Q: What does GGA-PBEsol give for MnP-type WP?
A: The electron-phonon coupling constant λ is 0.432 and the mean free path l_e of conduction electrons at 300 K is 4.899 nm.
Experiment gives it an electron–phonon coupling constant of 0.453 (single crystal, by McMillan's formula, McMillan formula).

Q: What does HISS give for Mg5Ag (R32) (on the lattice of Mg5In)?
A: The DOS within ~0.2 eV of E_F is 0.264 states/eV per atom.

Q: What does r²SCAN+SOC give for hexagonal Sc3In?
A: The DOS within ~0.2 eV of E_F is 1.780 states/eV per atom.

Q: What does PET-MAD-S 1.6 (machine-learned potential) give for CdGeN2 (I-42d) (remark: without LO-TO splitting)?
A: The maximum zone-center phonon frequency (no LO-TO splitting) is 773 cm^-1.